At the DFT-PBEsol level, indium niobate (P$\bar{4}$m2) (at 2 GPa) shows a volume of 11.0 Å³/atom. Measurements on InNbO4 (P2/c) at ambient pressure find a volume of 11.96 Å³/atom (diffraction).
According to DFT (LDA), Ga$_{3}$PAsSb (P3m1) has a volume of 23.1 Å³/atom.